[DFT-HSE06] Be2CuGaS4 (space group I-42m), Si substituting for Ga, 1 in 4: computed widest band gap in the vicinity of the Fermi level = 2.475 eV, computed HOMO-LUMO energy gap ΔE_HL = 0.000 eV
[DFT-HSE06] Zn₄CdS₂Te₃ (space group Cm), neutral S vacancy defect (next to 4 Zn), supercell size: 30 atoms: computed widest band gap in the vicinity of the Fermi level = 1.699 eV, computed HOMO-LUMO energy gap ΔE_HL = 1.699 eV
[DD-RSH-CAM] AlGaCu₂Te₄ (space group I-4): computed widest band gap in the vicinity of the Fermi level = 1.779 eV, computed HOMO-LUMO energy gap ΔE_HL = 1.779 eV; vs measured: AlGaCu2Te4 (alloy, I-42d): band gap 1.42 eV (nanostructure)
[HSE06+D3(BJ)] β-GaSe (space group P63/mmc): computed widest band gap in the vicinity of the Fermi level = 1.448 eV, computed HOMO-LUMO energy gap ΔE_HL = 1.448 eV; vs measured: band gap 1.98 eV (295 K, optical absorption)
[DFT-HSE06] NbLaSr₂N₄ (space group Pmn2₁): computed widest band gap in the vicinity of the Fermi level = 2.707 eV, computed HOMO-LUMO energy gap ΔE_HL = 2.707 eV
[ωB97X] Al₄GaB₃N₈ (space group Cm), neutral Al vacancy defect (site 1 of 4), supercell size: 32 atoms (remark: doubtful: the cell, or its vacuum, may be too small for this result): computed widest band gap in the vicinity of the Fermi level = 7.091 eV, computed HOMO-LUMO energy gap ΔE_HL = 7.091 eV, net spin magnetization integrated over the cell = 1 μ_B, maximum site-projected spin moment = 0.612 μ_B
[DFT-HSE06] Cd3SeTe2 (space group Cm), Bi substituting for Te (site 3 of 4), 1 in 12: computed widest band gap in the vicinity of the Fermi level = 0.749 eV, computed HOMO-LUMO energy gap ΔE_HL = 0.000 eV
[DFT-PBEsol] Ag₃NO₃Se (space group R3c), I substitutional on Se, 1 of 4 replaced: computed widest band gap in the vicinity of the Fermi level = 0.757 eV, computed HOMO-LUMO energy gap ΔE_HL = 0.000 eV
[r2SCAN+D3(BJ)] La₂SeF₂Cl₂ (space group R-3m): computed widest band gap in the vicinity of the Fermi level = 3.051 eV, computed HOMO-LUMO energy gap ΔE_HL = 3.051 eV
[DFT (LDA)] orthorhombic MgGeN₂ (space group Pna2₁), Bi substitutional on Ge, 1 of 8 replaced: computed widest band gap in the vicinity of the Fermi level = 1.419 eV, computed HOMO-LUMO energy gap ΔE_HL = 0.000 eV; vs measured: MgGeN2 (Pna21): band gap 4.28 eV (film, optical transmittance)
[DFT-HSE06] Zn₅Mg₃S₅Se₃ (space group Pm), Cl substitutional on Se (site 3 of 3), 1 of 6 replaced: computed widest band gap in the vicinity of the Fermi level = 2.770 eV, computed HOMO-LUMO energy gap ΔE_HL = 0.000 eV
[WC] KGeH₃ (space group Pm): computed widest band gap in the vicinity of the Fermi level = 2.500 eV, computed HOMO-LUMO energy gap ΔE_HL = 2.500 eV
[DFT-HSE06] Mg5ZnO6 (space group R3), In substituting for Mg (site 3 of 3), 1 in 20: computed widest band gap in the vicinity of the Fermi level = 3.913 eV, computed HOMO-LUMO energy gap ΔE_HL = 0.000 eV
[DFT-HSE06] CsMg4PAs2 (space group P4/mmm), Te substituting for P, 1 in 4: computed widest band gap in the vicinity of the Fermi level = 1.646 eV, computed HOMO-LUMO energy gap ΔE_HL = 0.000 eV
[DFT-HSE06] Cd3Hg3Zn2Se8 (space group Cmm2): computed widest band gap in the vicinity of the Fermi level = 0.975 eV, computed HOMO-LUMO energy gap ΔE_HL = 0.975 eV
[DFT-HSE06] Cd₃MgSe₂Te₂ (space group Amm2): computed widest band gap in the vicinity of the Fermi level = 1.654 eV, computed HOMO-LUMO energy gap ΔE_HL = 1.654 eV
[B3LYP] Ti₃Cu₂O₈ (space group C2/m) (remark: not the ground state): computed widest band gap in the vicinity of the Fermi level = 3.070 eV, computed HOMO-LUMO energy gap ΔE_HL = 3.070 eV, maximum site-projected spin moment = 0.735 μ_B
[DFT-HSE06] ilmenite-type ZnGeO3 (space group R-3), Ni substituting for Ge, 1 in 8: computed widest band gap in the vicinity of the Fermi level = 3.484 eV, computed HOMO-LUMO energy gap ΔE_HL = 3.484 eV
[HISS] ZnGd₂O₄ (space group C2/m), neutral Gd vacancy defect (site 2 of 2), supercell size: 28 atoms (remark: doubtful: the result may owe much to the strain of another method's geometry): computed widest band gap in the vicinity of the Fermi level = 3.127 eV, computed HOMO-LUMO energy gap ΔE_HL = 1.106 eV
[DFT-HSE06] RhCdF₆ (space group R-3), neutral interstitial O, supercell size: 32 atoms (remark: doubtful): computed widest band gap in the vicinity of the Fermi level = 2.204 eV
[DFT-HSE06] PdSrF₆ (space group R-3), neutral F vacancy defect, supercell size: 32 atoms: computed widest band gap in the vicinity of the Fermi level = 3.435 eV, computed HOMO-LUMO energy gap ΔE_HL = 3.435 eV, net spin magnetization integrated over the cell = 1 μ_B, maximum site-projected spin moment = 0.632 μ_B
[DD-RSH-CAM] Cr₂ScRbO₈ (space group C2/m), neutral Cr interstitial, supercell size: 36 atoms (remark: doubtful): computed widest band gap in the vicinity of the Fermi level = 4.559 eV
[DFT-r2SCAN] Zr₃Se₄Te₂, two-dimensional crystal: computed widest band gap in the vicinity of the Fermi level = 0.279 eV, computed HOMO-LUMO energy gap ΔE_HL = 0.279 eV
[BEEF-vdW] 1T-TiS2 (space group P-3m1), C substituting for S, 1 in 18: computed widest band gap in the vicinity of the Fermi level = 0.253 eV, computed HOMO-LUMO energy gap ΔE_HL = 0.000 eV; vs measured: TiS2 (P-3m1): band gap 0.3 eV (give or take 0.1, an indirect gap, at an unstated temperature, by angle-resolved photoemission, on a nearly stoichiometric sample)